Within LDA, a sheet of β-GaSe (P63/mmc) (2 layers) is found to have an electron affinity χ of 4.37 eV. Experimentally, GaSe (phase not stated) has an electron affinity of 3.35 eV. An ultrathin sheet of InTe (No. 160) (2 monolayers) was studied in RPBE+D3, where its electron affinity χ equals 4.03 eV. Within PBEsol+D3(BJ), hexagonal InGaO<sub>3</sub>(10-10) surface (No. 194) (film 11.5 angstroms in thickness) is found to have an electron affinity χ of 5.10 eV. Within PBEsol+D3(BJ), a (001) thin film of MgZnO<sub>2</sub> (thickness ≈ 9 Å, indexed as {100} in the underlying cubic cell, Sn substituted for the outermost Zn) is found to have an electron affinity χ of 2.77 eV. Within LDA, the (001) surface of α-cristobalite SiO2 (P41212) (5.2 Å film) is found to have an electron affinity χ of 4.54 eV. As measured, SiO2 (amorphous) has an electron affinity of 0.9 eV (300 K, approximate). A sheet of Hf2ZrSSe5 (Cm) (2 layers) was studied in HSE06@PBE, where its electron affinity χ equals 4.67 eV. Within r2SCAN, GaBSb<sub>2</sub>(11-20) surface (No. 160) (film 8.0 angstroms in thickness) is found to have an electron affinity χ of 4.36 eV. An ultrathin sheet of 1T-HfS<sub>2</sub> (No. 164) (2 monolayers) was studied in r2SCAN+rVV10, where its electron affinity χ equals 5.19 eV. The (100) surface of ZnSnN2 (Pca21) (14.8 Å film) was studied in r2SCAN, where its electron affinity χ equals 5.07 eV. Within PBEsol, In<sub>3</sub>Ga<sub>2</sub>AlP<sub>6</sub>(1 0 0) surface (No. 5) (film 12.0 angstroms in thickness) is found to have an electron affinity χ of 4.19 eV. Within LDA, a sheet of WS2 (P63/mmc) (2 layers) is found to have an electron affinity χ of 4.20 eV. Experimentally, WS2 (R3m) has an electron affinity of 3.62 eV (film, 1 layer, inverse photoemission with UPS). Within PBEsol, the (010) surface of Sc2AlN3 (Immm) (8.9 Å film) is found to have an electron affinity χ of 3.31 eV. Within LDA, ScTlS<sub>2</sub>(11-20) surface (No. 194) (film 7.5 angstroms in thickness) is found to have an electron affinity χ of 3.29 eV. Within PBE, ZnSnAs<sub>2</sub>(11-20) surface (No. 156) (film 6.3 angstroms in thickness) is found to have an electron affinity χ of 4.99 eV. Within PW91, zinc-blende CdS(1 1 0) surface (film 12.4 angstroms in thickness) is found to have an electron affinity χ of 4.45 eV. When CdS (P63mc) is measured, the electron affinity is 4.5 eV (n-type). A neutral Ge-site vacancy (site 1 of 2) in a sheet of GeAsSe (24-atom supercell) was studied in r2SCAN, where its electron affinity χ equals 4.34 eV.